DFT results

According to SCAN, Hg4Cr2As3I3 in Pm, monoclinic (nonmagnetic calculation) (remark: doubtful: it includes the strain energy of another functional's geometry) has a total energy with respect to the ferromagnetically initialized calculation of 2226 meV per Cr atom.
At the optB88-vdW level, TiSn2PtS8 in P2/m, monoclinic (under uniaxial strain of -2.25% in the [100] direction, other dimensions fixed) shows a density of states within about 0.4 eV of the Fermi energy of 0.164 states/eV per atom.
According to LDA, NbCrB7C in Pm, monoclinic (lattice parameters set to VCrB7C values) has a density of states within about 0.2 eV of the Fermi energy of 0.104 states/eV per atom.
According to PBE, MgCdZrGeO6 in R3, rhombohedral has a hole effective mass mh* harmonically averaged over directions of 2.027 m₀.
At the MACE-MPA-0 (machine-learned potential) level, BaPbSn2S4 in C2/m, monoclinic ((010) in-plane biaxial strain of +1.5%) shows a cell volume per atom of 28.7 Å3/atom.
At the vdW-DF-cx level, ordered Mg0.5Zn0.5Se in P3m1, trigonal ((0001) in-plane biaxial strain of +1.6%) (remark: without LO-TO splitting) shows a top zone-centre optical mode of 291 cm^-1.
Experimentally, CdS (F-43m) has a highest zone-centre phonon of 246 cm⁻¹ (film, 4.1 nm, 100 K, in situ resonant Raman). At the revPBE+D3 level, zinc-blende cadmium sulphide in F-43m, cubic (remark: without LO-TO splitting) shows a top zone-centre optical mode of 250 cm^-1.
According to SevenNet-0+D3(BJ) (machine-learned potential), BaPbF4 in P4/nmm has a cell volume per atom of 17.7 Å3/atom.
At the GFN1-xTB (tight binding) level, SnSi3C2Ge2 in Cm, monoclinic ((010) in-plane biaxial strain of -1%) shows a density of states within about 0.2 eV of the Fermi energy of 0.235 states/eV per atom, a strain energy of 2.055 meV per atom and an avg. in-plane stress (+ = tension) of -2.385 GPa.
At the PBE level, LiHgP in F-43m, cubic ((111) in-plane biaxial strain of +2%) shows a lowest zone-centre optic mode frequency (negative when imaginary) of 120.6 cm^-1.
According to PBEsol, GaAl2P2As in Imm2 (+1.5% shear strain between [001] and [100]) has a mean distance to the closest neighbouring atom of 2.376 angstrom, a minimum distance from P to its nearest neighbors of 2.363 angstrom and a longest P bond length in the first coordination shell of 2.384 angstrom.
Measurements on CdF2 (Fm-3m) find a highest zone-centre phonon of 315 cm⁻¹ (300 K, Raman scattering). At the LDA level, cubic cadmium fluoride (remark: without LO-TO splitting) shows a top zone-centre optical mode of 321 cm^-1.
At the LDA level, ordered W0.75Mo0.25S2 in P-6m2, hexagonal ((0001) in-plane biaxial strain of -3%) shows a strain energy of 32.44 meV per atom and an avg. in-plane stress (+ = tension) of -10.83 GPa.
According to PBEsol, Al3TaO7 in C222_1, orthorhombic has a ΔEf of -2.68 eV/atom.
At the RPBE level, Zn3O4 in Fd-3m (+1.2% biaxial strain in the (111) plane) shows a density of states within about 0.4 eV of the Fermi energy of 0.877 states/eV per atom, a strain energy of 2.087 meV per atom and an avg. in-plane stress (+ = tension) of 2.190 GPa.
At the HSE06 level, HfZrSi2O8 in I-4, tetragonal (lattice parameters set to HfZrGe2O8 values) shows a calculated VBM–CBM gap of 5.68 eV.
According to r2SCAN, InSn in P6_3/mmc, hexagonal has an elastic stiffness coefficient c13 of 39.50 GPa, an elastic stiffness coefficient c33 of 65.41 GPa, an elastic stiffness coefficient c44 of 12.75 GPa, a Poisson's ratio νH in the Hill approximation of 0.390, a vL (polycrystal) of 2.989 km/s and a polycrystalline shear wave velocity of 1.270 km/s.
When TiO2 (P42/mnm) is measured, the smallest direct gap is 3.2 eV (rutile). At the PBE level, rutile titanium dioxide in P4_2/mnm, tetragonal shows a calculated Eg (direct) of 1.790 eV.
According to LDA, MnCoPt3Ni3 in P-4m2, tetragonal ((001) in-plane biaxial strain of -2.25%) has a net spin moment of 0.03 μ_B/atom.
According to PBE, LiAgSn2 in P-3m1, trigonal (under an applied pressure of 2 GPa) has a calculated VBM–CBM gap of 0.00 eV.
According to PBE+D3, Ca3Ga8 in Immm, orthorhombic ((001) in-plane biaxial strain of -1%) has a calculated VBM–CBM gap of 0.00 eV.
At the PET-OMat-S (machine-learned potential) level, B2NP in P3m1, trigonal shows a compression modulus of 210 GPa.
According to AM05, Fe3Co4Pt in Cmmm, orthorhombic has a net spin moment of 1.89 μ_B/atom.
According to PBE, Na3As in Fm-3m has a calculated Eg (direct) of 0.255 eV.
At the LDA level, Tl2MgZnH6 in Fm-3m, cubic ((110) in-plane biaxial strain of +2.4%) (remark: doubtful) shows a hole effective mass mh* harmonically averaged over directions of 0.666 m₀.
According to PBEsol, a 2D sheet of HfMoTe4 (biaxially strained in plane by +0.8%) has a strain energy of 1.037 meV per atom and an average in-plane stress (tensile positive) of 0.641 N/m.
At the PET-OMat-S (machine-learned potential) level, RuCoNiSi6 in I4mm, tetragonal shows a compression modulus of 150 GPa.
According to WC, Mn3PtTe4 in C2/m, monoclinic (nonmagnetic calculation) has a density of states within about 0.4 eV of the Fermi energy of 1.142 states/eV per atom.
At the LDA level, ordered Sn0.125Si0.875C in Pm, monoclinic shows an effective mass of electrons of 0.36 m₀.
According to AM05, W3Re7 in P3m1 (remark: doubtful: it includes the strain energy of another functional's geometry) has a ΔEf of 0.17 eV/atom.
According to PBE, ScCu2InO4 in C2/m, monoclinic ((001) in-plane biaxial strain of -2%) has an effective mass of electrons of 0.52 m₀.
According to GFN1-xTB (tight binding), 2H-Si0.5Ge0.5 (-2.4% uniaxial strain parallel to [11-20]) has a cell volume per atom of 22.9 Å3/atom.